{"formula": "Ba2PCl", "sg": "R-3m, no. 166", "xc": "DFT (PBEsol)", "lattice constant a [Å]": 4.588, "lattice constant c [Å]": 22.33, "density [g/cm³]": 4.174, "mean distance to the nearest neighbour [Å]": 3.189, "observed": "a = 4.631, c = 22.71 Å (diffraction), density 4.01 g/cm³ (anti-α-NaFeO2 type)"}
{"formula": "Ga2SeTe2", "sg": "Imm2, no. 44", "xc": "r2SCAN meta-GGA", "remark": "doubtful", "hole mass (harmonic mean over directions) [m_e]": 0.425}
{"formula": "BaSrBi2O2S3", "sg": "Cm", "xc": "r2SCAN meta-GGA", "remark": "doubtful", "mean electron mass [m_e]": 0.46}
{"formula": "Zn2SnTe2Se2", "sg": "P2, no. 3", "case": "external pressure of 6 GPa", "xc": "r2SCAN meta-GGA", "lattice constant a [Å]": 5.678, "lattice constant b [Å]": 5.570, "lattice constant c [Å]": 5.685, "density [g/cm³]": 6.121, "mean distance to the nearest neighbour [Å]": 2.478, "shortest distance from Se to its first shell of neighbours [Å]": 2.419}
{"formula": "In2AlAs2Sb", "sg": "I-4m2, no. 119", "xc": "r2SCAN meta-GGA", "mean electron mass [m_e]": 0.04}
{"formula": "LiZnPO4", "sg": "I-4, no. 82", "case": "uniaxial ε_[100] = +1%, ε⊥ = 0", "xc": "HSE06 hybrid DFT", "calculated band gap [eV]": 6.20}
{"formula": "V3Mo2", "sg": "R-3m, no. 166", "case": "uniaxial ε_[0001] = -2.25%, ε⊥ = 0", "xc": "DFT (PBEsol)", "calculated band gap [eV]": 0.00}
{"formula": "BAl4Sb5", "sg": "I-4, no. 82", "xc": "GW (G₀W₀@PBEsol)", "calculated smallest direct gap [eV]": 1.931}
{"formula": "Ag2CdSnBr6", "sg": "R3", "xc": "PBEsol+D3(BJ)", "remark": "doubtful: it includes the strain energy of another functional's geometry", "energy of formation [eV/atom]": -0.77}
{"formula": "TlRhF6", "sg": "R-3, no. 148", "xc": "PET-MAD-S 1.6+D3(BJ) (machine-learned potential)", "remark": "without LO-TO splitting", "top optical phonon [cm-1]": 537}
{"formula": "CsAlSe2", "sg": "Ama2, no. 40", "xc": "r2SCAN meta-GGA", "energy of formation [eV/atom]": -1.37}
{"formula": "BeZn3SeTe3", "sg": "Amm2, no. 38", "xc": "r2SCAN meta-GGA", "energy of formation [eV/atom]": -0.60}
{"formula": "Mg2SiO4", "sg": "P-3m1", "case": "+3.6% uniaxial strain along [11-20], other dimensions held", "xc": "DFT (PBEsol)", "lowest optical phonon at the zone centre (negative if imaginary) [cm⁻¹]": 145.1, "mean electronic relative permittivity": 2.889, "long-wavelength refractive index (mean over directions)": 1.700, "observed": "unstrained Mg2SiO4 (forsterite): refractive index 1.67 (at 589 nm, single value for birefringent crystal)"}
{"formula": "TiHgSe2", "sg": "R3m, no. 160", "xc": "DFT (PBEsol)", "volume [Å³/atom]": 22.7}
{"formula": "TiOsTe", "sg": "F-43m, no. 216", "xc": "r2SCAN meta-GGA", "remark": "without LO-TO splitting", "top optical phonon [cm-1]": 234}
{"formula": "Ca2Co3Au", "sg": "R-3m, no. 166", "xc": "r2SCAN+rVV10", "volume [Å³/atom]": 16.9}
{"formula": "N", "sg": "P63/mmc, no. 194", "xc": "r2SCAN+D3(BJ)", "remark": "doubtful: two programs disagree under rVV10", "volume [Å³/atom]": 22.3}
{"formula": "YTeF", "sg": "P63mc", "case": "on the lattice of YSeF", "xc": "DFT (PBEsol)", "lowest optical phonon at the zone centre (negative if imaginary) [cm⁻¹]": -30.09, "mean electronic relative permittivity": 7.304, "long-wavelength refractive index (mean over directions)": 2.703}
{"formula": "SrLiN", "sg": "I4mm, no. 107", "xc": "r2SCAN meta-GGA", "calculated band gap [eV]": 1.55}
{"formula": "Pt6Ge2S", "sg": "P-62m, no. 189", "xc": "HSE06 hybrid DFT", "calculated band gap [eV]": 0.00}
{"formula": "Ag2ZnSiO4", "sg": "I-4", "xc": "r2SCAN meta-GGA", "remark": "without LO-TO splitting", "top optical phonon [cm-1]": 885}
{"formula": "NiB", "sg": "Pnma, no. 62", "xc": "r2SCAN meta-GGA", "volume [Å³/atom]": 7.9, "observed": "NiB (Cmcm): volume 8.02 Å³/atom (diffraction)"}
{"formula": "TaFe4Pd", "sg": "F-43m, no. 216", "xc": "DFT (PBEsol)", "energy of formation [eV/atom]": -0.19}
{"formula": "Ca3HgF8", "sg": "Pm-3m, no. 221", "xc": "r2SCAN meta-GGA", "volume [Å³/atom]": 13.7}